Computed values

Q: What does r2SCAN+rVV10 give for HfZrO4 in P21/c?
A: The cell volume per atom is 12.6 Å^3/atom.

Task: estimate the HSE result for Li5SbO5 in C2/m.
Answer: cell volume per atom 9.6 Å^3/atom
In the lab, it shows a volume of 9.64 Å³/atom (diffraction).